DFT results

GaNi3C (Pm-3m)
functional: DFT-HSE06
electronic DOS in a window of about ±0.2 eV centered on the Fermi energy: 0.291 states/eV per atom
polycrystalline shear modulus in the Voigt-Reuss-Hill approximation: 69.54 GPa
aggregate Young's modulus Y (VRH): 188.6 GPa
stiffness matrix element C11: 373.2 GPa
stiffness matrix element C12: 141.6 GPa
stiffness matrix element C44: 48.79 GPa

NiAgAu2In2 (P3m1)
functional: DFT-HSE06
B0: 100 GPa

BaCu2Ga5 (Immm)
functional: SevenNet-0 (machine-learned potential)
cell volume per atom: 19.2 A^3/atom

Ag3SbTe4 (C2/m)
functional: WC
electronic DOS in a window of about ±0.2 eV centered on the Fermi energy: 0.408 states/eV per atom

ordered Mg0.5Cd0.5O (P4/nmm)
functional: DFT-PBEsol
remark: doubtful
hole conductivity effective mass (directional harmonic mean): 0.737 m₀

delafossite silver aluminum oxide (R-3m), ε_[11-20] = -0.75%, uniaxial
functional: HSE06+BSE
binding energy Eb of the lowest-energy direct exciton: 0.382 eV
optical gap (lowest bright exciton): 3.923 eV
lowest photon energy hν with α ≥ 10 μm⁻¹: 3.701 eV
optical reflectivity at a wavelength of 589 nm: 17.93 %
589 nm refractive index: 2.469

Pt3GdGe (P4mm), in the ScPt3Ge lattice
functional: PBEsol+SOC
magnetization M: 1.39 Bohr magnetons per atom

Ga2Al4Sb3As3 (Cm)
functional: MACE-MPA-0 (machine-learned potential)
B0: 56 GPa

Ti2Co (I4/mmm), +1.2% uniaxial strain along [110]
functional: DFT-HSE06
computed bandgap: 0.00 eV
expt.: unstrained Ti2Co (Fd-3m): band gap = 0 eV (a metal, no gap)

NiLaBaPO6 (Cm)
functional: DFT-PBEsol
average of the 6 shortest interatomic distances from the P site: 1.742 Å

Al4NP2As (Pm)
functional: r²SCANh
computed bandgap: 0.59 eV

Cu2AgPSe4 (P-42m)
functional: TASK
CBM effective mass: 0.80 m₀

Ga2Ni3Co3Nb4 (Pm)
functional: PET-OMat-S (machine-learned potential)
remark: without LO-TO splitting
maximum zone-center phonon frequency (no LO-TO splitting): 360 cm^-1

orthorhombic VCaO3, external pressure of 4 GPa
functional: DFT-r2SCAN
cell volume per atom: 10.5 A^3/atom

PbHfO3 (lead hafnate) (I4/m)
functional: SevenNet-l3i5 (machine-learned potential)
total-energy difference E − E_P4mm: 44.54 meV per atom

MnVBaP2 (I-4m2), -1.5% biaxial strain parallel to (001)
functional: DFT-HSE06
remark: doubtful
magnetization M: 0.40 Bohr magnetons per atom

Na2Se5 (C2/m)
functional: MN15-L
computed bandgap: 1.06 eV

Mo3TaSe8 (P-6m2)
functional: DFT (LDA)
electronic DOS in a window of about ±0.4 eV centered on the Fermi energy: 0.202 states/eV per atom

InBSb2 (P3m1)
functional: SOGGA11
electronic DOS in a window of about ±0.2 eV centered on the Fermi energy: 0.317 states/eV per atom

PdBr2 (palladium bromide) (Pa-3)
functional: PET-OMAD-S (machine-learned potential)
B0: 75 GPa

chalcopyrite cadmium tin arsenide, -1.5% biaxial strain parallel to (001)
functional: DFT-PBEsol
cell volume per atom: 27.7 A^3/atom

NiPdCo5Fe7 (P4mm)
functional: PET-OMat-S (machine-learned potential)
stiffness matrix element C44: 107.9 GPa
Poisson's ratio (Voigt–Reuss–Hill average): 0.353
polycrystalline longitudinal sound velocity: 5.324 km s⁻¹
aggregate shear-wave velocity VS: 2.535 km s⁻¹
elastic Debye temperature θD: 372.8 K

ZrAs2O6F2 (P-3m1), ε_[0001] = +1.2%, uniaxial
functional: HSE06+D3
strain averaged over the two transverse directions: -0.092 %

α-O (C2/m)
functional: BEEF-vdW
remark: doubtful: it relaxed to a cell whose proportions differ from the given one's by over 8%
largest single-site spin moment (m_max): 0.821 Bohr magnetons

Al2In2ScAs5 (R3m)
functional: DFT-r2SCAN
ΔHf: -0.60 eV per atom

CoRu3WSi5 (P4mm)
functional: DFT (LDA)
computed bandgap: 0.00 eV

Te2Se (P6_3mc), ε_[0001] = +1.5%, uniaxial
functional: rev-vdW-DF2
hole conductivity effective mass (directional harmonic mean): 0.241 m₀
E(ε) − E(0): 0.566 meV per atom
uniaxial stress (tension positive): 0.429 GPa

PtFe8 (I4/mmm), NSP calculation
functional: SOGGA
electronic DOS in a window of about ±0.2 eV centered on the Fermi energy: 1.628 states/eV per atom

Al3CuCo2 (P3m1)
functional: SevenNet-0 (machine-learned potential)
lowest zone-centre optic mode frequency (negative when imaginary): 50.61 cm^-1

Nb2Hf2C3 (C2/m)
functional: SCAN
remark: doubtful: it includes the strain energy of another functional's geometry
ΔHf: -0.88 eV per atom

CuFe4Ta5 (P4/mmm)
functional: LDA (VWN)
magnetization M: 0.33 Bohr magnetons per atom

AlNi6Mo5 (Immm)
functional: DFT-r2SCAN
lowest zone-centre optic mode frequency (negative when imaginary): 104.8 cm^-1